Ga3AsSb2 in P3m1 was studied in DFT (LDA), where its volume equals 25.9 Å³ per atom.
Within rev-vdW-DF2, ZnAl2GeO6 in P-6m2 (at 1.5 GPa) is found to have a volume of 10.4 Å³ per atom.
Within DFT-PBEsol, Pb2ZrNbO6 in P4/mmm (+2% uniaxial strain along [001]) is found to have a volume of 13.8 Å³ per atom.
Within DFT (LDA), TaPtSe4 in C2/m (at 3 GPa) is found to have a volume of 20.3 Å³ per atom.
In5P2AsN2 in Cm was studied in PET-OMAD-S (machine-learned potential), where its volume equals 21.4 Å³ per atom.
PFeO3 in P4mm (at 5 GPa) was studied in DFT-PBEsol, where its volume equals 10.8 Å³ per atom.
zinc blende InSb in F-43m was studied in DFT-PBE, where its volume equals 36.2 Å³ per atom. In experiments on it, the volume is 33.98 Å³/atom (diffraction).
Within PET-MAD-S 1.6 (machine-learned potential), Hg5Zn3S7Se in P3m1 is found to have a volume of 23.9 Å³ per atom.
Within DFT-PBE, NbMoO5 in Amm2 (at 2 GPa) is found to have a volume of 13.6 Å³ per atom.
FeNi7 in C2/m was studied in DFT-PBEsol, where its volume equals 10.5 Å³ per atom.
Within RPBE, Mg2CdZnSe4 in R-3m is found to have a volume of 22.3 Å³ per atom.
Sr2HfZrO6 in Fm-3m was studied in DFT-PBEsol, where its volume equals 13.9 Å³ per atom.
CoIr2Si6 in P-3m1 was studied in optB86b-vdW, where its volume equals 14.6 Å³ per atom.
Within rev-vdW-DF2, BSb in P63/mmc is found to have a volume of 23.4 Å³ per atom.
Within DFT-PBEsol, TaHfW2N4 in Pmm2 (Pmm2 order with 44% unlike pairs) is found to have a volume of 10.5 Å³ per atom.
InGa3O6 in R3 (+2% biaxial strain in the (0001) plane) was studied in DFT (LDA), where its volume equals 10.4 Å³ per atom.
Within DFT-PBE, hcp Al (-2.4% biaxial strain in the (0001) plane) is found to have a volume of 16.2 Å³ per atom. When unstrained Al (Fm-3m) is measured, the volume is 16.60 Å³/atom (diffraction).
Within PET-OMAD-S (machine-learned potential), Pt5Pd3Si8 in Pm is found to have a volume of 14.8 Å³ per atom.
Within r2SCAN+D3(BJ), AuPF4 in Cmmm is found to have a volume of 15.1 Å³ per atom.
ZnSiN2 in R-3m was studied in PBE+D3(BJ), where its volume equals 8.6 Å³ per atom.
NiCu7 in Fm-3m was studied in GFN1-xTB (tight binding), where its volume equals 13.6 Å³ per atom.
CuC6 in P6/mmm was studied in DFT (LDA), where its volume equals 8.4 Å³ per atom.
Sn3SiO8 in P2/m (at 5 GPa) was studied in CHGNet 0.3.0 (machine-learned potential), where its volume equals 11.1 Å³ per atom.
CrFeCu4Ge2 in R-3m was studied in DFT-PBEsol, where its volume equals 12.7 Å³ per atom.
Co3IrSi4 in R3 was studied in GFN1-xTB (tight binding), where its volume equals 12.4 Å³ per atom.
TaAl in Cmmm was studied in DFT (r2SCAN), where its volume equals 16.5 Å³ per atom.
delafossite ScCuO2 in R-3m was studied in DFT (r2SCAN), where its volume equals 12.8 Å³ per atom. As measured, it has a volume of 12.75 Å³/atom (diffraction).
Within rigid-ion Morse (force field), cubic SrTiO3 in Pm-3m (-0.5% uniaxial strain along [001]) is found to have a volume of 12.1 Å³ per atom. When unstrained SrTiO3 (Pm-3m) is measured, the volume is 11.91 Å³/atom (diffraction).
InGa4AlP6 in Cm was studied in GFN1-xTB (tight binding), where its volume equals 22.7 Å³ per atom.
FeSi in P63/mmc (started as NiAs type) was studied in SevenNet-l3i5 (machine-learned potential), where its volume equals 11.2 Å³ per atom.
Within r2SCAN+D4, Na3SI in Pm-3m is found to have a volume of 29.2 Å³ per atom.
Within PET-OMAD-S (machine-learned potential), Ti3Ta3Ru4Cu2 in P-3m1 (+2.4% biaxial strain in the (0001) plane) is found to have a volume of 15.1 Å³ per atom.